First-principles data

rhombohedral OsVNa2O6 (space group R-3, No. 148) by CHGNet 0.3.0 (machine-learned potential) => elastic modulus C44 16.20 GPa, VRH Poisson's ratio 0.378, isotropic aggregate VP 5.362 km s⁻¹, polycrystalline transverse sound velocity 2.377 km s⁻¹, Debye characteristic temperature from elastic data 359.2 K
tetragonal Mo3W (space group P4/mmm, No. 123) by PET-OMat-S (machine-learned potential) => elastic modulus C44 107.0 GPa, VRH Poisson's ratio 0.297, isotropic aggregate VP 5.846 km s⁻¹, polycrystalline transverse sound velocity 3.139 km s⁻¹, Debye characteristic temperature from elastic data 415.1 K
trigonal Cd2AsI (space group P3m1, No. 156) by PBE+D3(BJ) (remark: doubtful) => elastic modulus C44 1.96 GPa, VRH Poisson's ratio 0.406
face-centered cubic Ti by GGA-PBEsol => elastic modulus C44 60.49 GPa, VRH Poisson's ratio 0.355, isotropic aggregate VP 5.920 km s⁻¹, polycrystalline transverse sound velocity 2.810 km s⁻¹, Debye characteristic temperature from elastic data 368.8 K; vs observed: Ti (phase not stated): longitudinal speed of sound 6070 m/s (polycrystal, 293 K, isotropic, unbounded solid), transverse speed of sound 3125 m/s (polycrystal, 293 K, isotropic, unbounded solid); Ti (α hcp, P63/mmc): Poisson's ratio 0.32; Ti (α, A3, P63/mmc): Debye temperature 415 K
Pm (space group Fm-3m) by optB88-vdW => elastic modulus C44 30.58 GPa, VRH Poisson's ratio 0.287, isotropic aggregate VP 3.130 km s⁻¹, polycrystalline transverse sound velocity 1.710 km s⁻¹, Debye characteristic temperature from elastic data 176.8 K
Ba2OsAlO6 (space group Fm-3m) by GGA-PBEsol (remark: not the ground state) => elastic modulus C44 121.9 GPa, largest atomic spin magnetic moment 1.101 Bohr magnetons, VRH Poisson's ratio 0.262, isotropic aggregate VP 6.156 km s⁻¹, polycrystalline transverse sound velocity 3.496 km s⁻¹, Debye characteristic temperature from elastic data 503.2 K
rhombohedral AlCu3Ni (space group R3m, No. 160) by PET-OMat-S (machine-learned potential) => elastic modulus C44 51.16 GPa, VRH Poisson's ratio 0.336, isotropic aggregate VP 5.282 km s⁻¹, polycrystalline transverse sound velocity 2.623 km s⁻¹, Debye characteristic temperature from elastic data 380.7 K
MoNiSi2 (space group P4/mmm) by MACE-MPA-0 (machine-learned potential) => elastic modulus C44 76.48 GPa, VRH Poisson's ratio 0.386, isotropic aggregate VP 6.950 km s⁻¹, polycrystalline transverse sound velocity 2.992 km s⁻¹, Debye characteristic temperature from elastic data 432.0 K
trigonal HgZnSeTe (space group P3m1, No. 156) by MACE-MPA-0 (machine-learned potential) => elastic modulus C44 13.50 GPa, VRH Poisson's ratio 0.340, isotropic aggregate VP 3.067 km s⁻¹, polycrystalline transverse sound velocity 1.509 km s⁻¹, Debye characteristic temperature from elastic data 162.0 K
trigonal InGaSb2 (space group P3m1, No. 156) by LDA => elastic modulus C44 21.92 GPa
trigonal Cu3MgO4 (space group P3m1, No. 156) by SevenNet-0 (machine-learned potential) => elastic modulus C44 16.69 GPa, VRH Poisson's ratio 0.426, isotropic aggregate VP 5.330 km s⁻¹, polycrystalline transverse sound velocity 1.910 km s⁻¹, Debye characteristic temperature from elastic data 283.9 K
B2 HfPt (space group Pm-3m) by RPBE => elastic modulus C44 45.94 GPa, VRH Poisson's ratio 0.410, isotropic aggregate VP 3.592 km s⁻¹, polycrystalline transverse sound velocity 1.401 km s⁻¹, Debye characteristic temperature from elastic data 177.6 K
hexagonal MoHfS4 (space group P-6m2, No. 187) by PBE+D3(BJ) => elastic modulus C44 9.38 GPa
K2Be2AsBi (space group P-6m2) by PET-OMAD-S (machine-learned potential) => elastic modulus C44 15.01 GPa
trigonal TiO2 (space group P3221, No. 154) by rigid-ion Morse (force field) => elastic modulus C44 11.75 GPa, VRH Poisson's ratio 0.401, isotropic aggregate VP 6.849 km s⁻¹, polycrystalline transverse sound velocity 2.783 km s⁻¹, Debye characteristic temperature from elastic data 350.3 K; vs observed: TiO2 (phase not stated): transverse speed of sound 5.13 km/s (298 K); TiO2 (rutile, P42/mnm): Poisson's ratio 0.28, longitudinal speed of sound 9.21 km/s, Debye temperature 778 K (295 K, calorimetric, specific heat)
fcc Pt by r²SCAN => elastic modulus C44 54.94 GPa, VRH Poisson's ratio 0.414, isotropic aggregate VP 4.001 km s⁻¹, polycrystalline transverse sound velocity 1.534 km s⁻¹, Debye characteristic temperature from elastic data 208.8 K; vs observed: C44 77 GPa (extrapolated to 0 K), Poisson's ratio 0.377 (cast), longitudinal speed of sound 4.08 km/s (polycrystal), transverse speed of sound 1.67 km/s (polycrystal, 293 K), Debye temperature 225 K (fcc, 298 K)
rhombohedral Cr2Ti2HfN5 (space group R3m, No. 160) by SevenNet-l3i5 (machine-learned potential) => elastic modulus C44 30.45 GPa
cubic NbC, at the lattice parameters of NbN by GGA-PBEsol => elastic modulus C44 194.0 GPa; vs observed: unstrained NbC (rock salt, Fm-3m): C44 150 GPa (single crystal)
rhombohedral In8P7As (space group R3, No. 146) by MACE-MPA-0 (machine-learned potential) => elastic modulus C44 27.32 GPa, VRH Poisson's ratio 0.296, calculated Vickers hardness (empirical relation) 3.909 GPa, isotropic aggregate VP 4.201 km s⁻¹, polycrystalline transverse sound velocity 2.261 km s⁻¹, Debye characteristic temperature from elastic data 257.7 K
TiWVC2 (space group R3m) by PET-OMat-S (machine-learned potential) => elastic modulus C44 116.2 GPa, VRH Poisson's ratio 0.269, isotropic aggregate VP 6.747 km s⁻¹, polycrystalline transverse sound velocity 3.793 km s⁻¹, Debye characteristic temperature from elastic data 561.2 K
Mg3ZnSe4 (space group R-3m) by PET-OMat-S (machine-learned potential) => elastic modulus C44 27.89 GPa, VRH Poisson's ratio 0.284, isotropic aggregate VP 4.673 km s⁻¹, polycrystalline transverse sound velocity 2.565 km s⁻¹, Debye characteristic temperature from elastic data 310.8 K
tetragonal FeCs2Cl4 (space group I4/mmm, No. 139) by SevenNet-l3i5 (machine-learned potential) => elastic modulus C44 0.95 GPa, VRH Poisson's ratio 0.373
FeAg (space group P4/mmm), on the lattice of FePt by MACE-MPA-0 (machine-learned potential) => elastic modulus C44 110.4 GPa
hexagonal HfMgSi (space group P63/mmc, No. 194) by PET-MAD-S 1.6 (machine-learned potential) => elastic modulus C44 88.90 GPa, VRH Poisson's ratio 0.247, isotropic aggregate VP 5.079 km s⁻¹, polycrystalline transverse sound velocity 2.946 km s⁻¹, Debye characteristic temperature from elastic data 374.6 K
cubic ZnLi3 (space group Fm-3m, No. 225), at the lattice parameters of Li3Au by vdW-DF2 => elastic modulus C44 17.21 GPa, VRH Poisson's ratio 0.351
B2 RuAl (space group Pm-3m, No. 221) by GGA-PBEsol => elastic modulus C44 135.8 GPa, VRH Poisson's ratio 0.277, isotropic aggregate VP 6.806 km s⁻¹, polycrystalline transverse sound velocity 3.781 km s⁻¹, Debye characteristic temperature from elastic data 530.0 K; vs observed: Poisson's ratio 0.28 (polycrystal, experimental column of Table 8)
YSc2Al3N6 (space group P3m1) by PET-OMAD-S (machine-learned potential) => elastic modulus C44 130.1 GPa, VRH Poisson's ratio 0.223, isotropic aggregate VP 9.305 km s⁻¹, polycrystalline transverse sound velocity 5.558 km s⁻¹, Debye characteristic temperature from elastic data 844.1 K
trigonal Ga2NP (space group P3m1, No. 156) by GGA-PBEsol => elastic modulus C44 52.93 GPa
rhombohedral ZnNiTe2 (space group R3m, No. 160) by MACE-MPA-0 (machine-learned potential) => elastic modulus C44 16.18 GPa, VRH Poisson's ratio 0.353, isotropic aggregate VP 3.568 km s⁻¹, polycrystalline transverse sound velocity 1.701 km s⁻¹, Debye characteristic temperature from elastic data 191.2 K
tetragonal TaRuPb2O6 (space group P4/mmm, No. 123) by MACE-MPA-0 (machine-learned potential) => elastic modulus C44 42.89 GPa
hexagonal WZrNa2S4 (space group P-6m2, No. 187) by PET-OMAD-S (machine-learned potential) => elastic modulus C44 32.71 GPa, VRH Poisson's ratio 0.275, isotropic aggregate VP 4.744 km s⁻¹, polycrystalline transverse sound velocity 2.644 km s⁻¹, Debye characteristic temperature from elastic data 333.6 K
fcc Cu by LDA => elastic modulus C44 115.0 GPa, VRH Poisson's ratio 0.341, isotropic aggregate VP 5.536 km s⁻¹, polycrystalline transverse sound velocity 2.719 km s⁻¹, Debye characteristic temperature from elastic data 409.8 K; vs observed: C44 75.8 GPa (fcc), Poisson's ratio 0.33 (fcc, polycrystal), longitudinal speed of sound 4759 m/s (293 K), transverse speed of sound 2270 m/s, or 2.27 km/s (298 K, rolled), Debye temperature 343 K (low-temperature value)